Calculated properties

Q: What does r2SCAN give for MnPd$_3$ in P6$_3$/mmc?
A: The largest atomic moment is 4.21 μB, the magnetisation is 0.98 T, the size of the spin polarisation at Fermi level is 68 % and the lead of parallel spins over the best other order is 12 meV per magnetic atom.
In experiments on MnPd3 (long-period Cu3Au-type superlattice, I4/mmm), the ordered moment is 4.1 μB (powder, for Mn, neutron diffraction).

Q: What does r2SCAN give for Ag10AuTc(PO4)4 in I-4 (remark: the magnetic order is undecided)?
A: The largest atomic moment is 2.17 μB, the magnetisation is 0.10 T and the lead of parallel spins over the best other order is -1 meV per magnetic atom.

Q: What does r2SCAN give for Al$_4$MnNi$_3$ in P4/mmm (remark: the magnetic order is undecided)?
A: The largest atomic moment is 3.08 μB, the magnetisation is 0.00 T, the size of the spin polarisation at Fermi level is 0.00 % and the lead of parallel spins over the best other order is -3 meV per magnetic atom.

Q: What does r2SCAN+U give for 2H-BaCoO$_3$ (remark: the magnetic order is undecided)?
A: The largest atomic moment is 0.97 μB, the magnetisation is 0.18 T and the lead of parallel spins over the best other order is 0.0 meV per magnetic atom.
When BaCoO3 (P63/mmc) is measured, the ordered moment is 0.53 μB (hexagonal, chains of face-sharing CoO6 octahedra, for Co, neutron powder diffraction).

Q: What does r2SCAN give for Sr2NiNbO6 in I4/m (remark: the magnetic order is undecided)?
A: The largest atomic moment is 0.92 μB, the magnetisation is 0.00 T, the size of the spin polarisation at Fermi level is 0.00 % and the lead of parallel spins over the best other order is -1 meV per magnetic atom.

Task: estimate the r2SCAN result for Ba7Sr16MgFe16N32 in P1.
Answer: largest atomic moment 1.78 μB and magnetisation 0.00 T

Q: What does r2SCANh give for IrK$_7$O$_{24}$SmTa$_7$ in P1 (remark: 4f moments left out; the magnetic order is undecided)?
A: The largest atomic moment is 0.93 μB, the magnetisation is 0.04 T and the lead of parallel spins over the best other order is 0.0 meV per magnetic atom.

Q: What does r2SCAN give for Co$_5$Ni$_2$ in C2/m?
A: The largest atomic moment is 1.98 μB, the magnetisation is 1.65 T, the size of the spin polarisation at Fermi level is 67 % and the lead of parallel spins over the best other order is 108 meV per magnetic atom.

Q: What does r2SCAN+rVV10 give for Ag$_6$Be$_3$ClMoSn$_2$Te$_{11}$ in Cm (remark: the magnetic order is undecided)?
A: The largest atomic moment is 2.14 μB, the magnetisation is 0.05 T and the lead of parallel spins over the best other order is -1 meV per magnetic atom.

Q: What does HSEsol give for BBa$_{11}$KMn$_{23}$P$_{24}$ in Cm (remark: the magnetic order is undecided)?
A: The largest atomic moment is 4.03 μB and the magnetisation is 0.05 T.

Task: estimate the r2SCAN+U result for Mg$_{11}$Ni$_{24}$O$_{36}$Sr in Cmmm.
Answer: largest atomic moment 1.67 μB, magnetisation 0.00 T and lead of parallel spins over the best other order -74.5 meV per magnetic atom

Q: What does HSE06 give for inverse trirutile Cr$_2$O$_6$W?
A: The largest atomic moment is 2.43 μB, the magnetisation is 0.00 T and the lead of parallel spins over the best other order is -15 meV per magnetic atom.
Experiment gives it an ordered moment of 2.14 μB (for Cr, 4.2 K).

Task: estimate the r2SCAN result for CoRu$_2$Zn in P$\bar{6}$m2 (remark: the magnetic order is undecided).
Answer: largest atomic moment 1.76 μB, magnetisation 0.36 T, size of the spin polarisation at Fermi level 27 % and lead of parallel spins over the best other order 2 meV per magnetic atom

Q: What does r2SCAN give for AgBi$_3$Y$_5$ in P6$_3$/mcm?
A: The largest atomic moment is 0.33 μB, the magnetisation is 0.09 T, the size of the spin polarisation at Fermi level is 6 % and the lead of parallel spins over the best other order is 5 meV per magnetic atom.

Task: estimate the r2SCAN result for CaF$_8$Gd$_4$Li$_4$Mg$_3$O$_{16}$Si$_4$ in P1 (remark: the magnetic order is undecided).
Answer: largest atomic moment 6.87 μB, magnetisation 0.00 T and lead of parallel spins over the best other order 0.0 meV per magnetic atom

Q: What does r2SCAN give for ordered MnCoGe$_{0.5}$Si$_{0.5}$ in P1?
A: The largest atomic moment is 3.38 μB, the magnetisation is 1.34 T, the size of the spin polarisation at Fermi level is 47 % and the lead of parallel spins over the best other order is 71 meV per magnetic atom.

Q: What does r2SCAN give for Al$_{15}$BCo$_{16}$ in P$\bar{1}$?
A: The largest atomic moment is 0.61 μB, the magnetisation is 0.00 T and the size of the spin polarisation at Fermi level is 0.00 %.

Q: What does r2SCANh give for KMo2O5 in P-1?
A: The largest atomic moment is 0.27 μB and the magnetisation is 0.01 T.

Task: estimate the r2SCAN result for Ni2Pt in P4/mmm (remark: the magnetic order is undecided).
Answer: largest atomic moment 0.90 μB, magnetisation 0.58 T, size of the spin polarisation at Fermi level 65 % and lead of parallel spins over the best other order 2 meV per magnetic atom

Task: estimate the r2SCAN result for Ir$_3$KO$_6$ in P$\bar{3}$1m (remark: the magnetic order is undecided).
Answer: largest atomic moment 0.12 μB, magnetisation 0.05 T, size of the spin polarisation at Fermi level 31 % and lead of parallel spins over the best other order 3 meV per magnetic atom

Task: estimate the SCAN result for O$_7$Rh$_2$Tl$_2$ in Fd$\bar{3}$m.
Answer: largest atomic moment 0.47 μB, magnetisation 0.18 T, size of the spin polarisation at Fermi level 100 % and lead of parallel spins over the best other order 36 meV per magnetic atom

Q: What does r2SCAN give for Mn6Sn2B in P-62m?
A: The largest atomic moment is 3.48 μB, the magnetisation is 1.72 T, the size of the spin polarisation at Fermi level is 57 % and the lead of parallel spins over the best other order is 13 meV per magnetic atom.

Q: What does r2SCAN give for KBaTi4Si8O24 in C2/m (remark: the magnetic order is undecided)?
A: The largest atomic moment is 0.49 μB, the magnetisation is 0.08 T, the size of the spin polarisation at Fermi level is 100 % and the lead of parallel spins over the best other order is 0.0 meV per magnetic atom.

Q: What does r2SCAN+rVV10 give for Fe$_2$O$_6$Te in P321?
A: The largest atomic moment is 3.86 μB, the magnetisation is 0.00 T and the lead of parallel spins over the best other order is -171.2 meV per magnetic atom.
As measured, Fe2O6Te (P42/mnm) has an ordered moment of 4.35 μB (for Fe, roughly, at 3 K, by neutron diffraction, on a polycrystal).

Task: estimate the r2SCAN+rVV10 result for NiRuTe$_4$ in P2$_1$/c.
Answer: largest atomic moment 0.97 μB, magnetisation 0.00 T, size of the spin polarisation at Fermi level 0.00 % and lead of parallel spins over the best other order -60 meV per magnetic atom

Q: What does r2SCAN+U give for Cr$_2$GeO$_{13}$Sb$_4$ in Cc?
A: The largest atomic moment is 2.33 μB, the magnetisation is 0.13 T, the size of the spin polarisation at Fermi level is 86 % and the lead of parallel spins over the best other order is -8.2 meV per magnetic atom.

Task: estimate the r2SCAN result for FeSbZr in F$\bar{4}$3m.
Answer: largest atomic moment 1.66 μB, magnetisation 0.20 T, size of the spin polarisation at Fermi level 99 % and lead of parallel spins over the best other order 12 meV per magnetic atom

Task: estimate the r2SCAN+U result for CrTiTaO6 in P42nm.
Answer: largest atomic moment 2.42 μB, magnetisation 0.00 T and lead of parallel spins over the best other order -3 meV per magnetic atom

Q: What does r2SCAN give for Co$_3$Fe$_3$Na$_2$Se$_6$ in P3?
A: The largest atomic moment is 3.21 μB, the magnetisation is 0.04 T and the lead of parallel spins over the best other order is -44 meV per magnetic atom.

Q: What does r2SCAN give for AgCr2F7 in C2/c?
A: The largest atomic moment is 2.35 μB, the magnetisation is 0.00 T and the lead of parallel spins over the best other order is -8 meV per magnetic atom.

Task: estimate the r2SCAN+rVV10 result for HgNb$_7$S$_{16}$ in P2/c (remark: the magnetic order is undecided).
Answer: largest atomic moment 0.40 μB, magnetisation 0.00 T, size of the spin polarisation at Fermi level 0.00 % and lead of parallel spins over the best other order -2 meV per magnetic atom

Task: estimate the r2SCAN result for MnO$_6$WY in Pna2$_1$ (remark: the magnetic order is undecided).
Answer: largest atomic moment 3.21 μB, magnetisation 0.45 T and lead of parallel spins over the best other order 1 meV per magnetic atom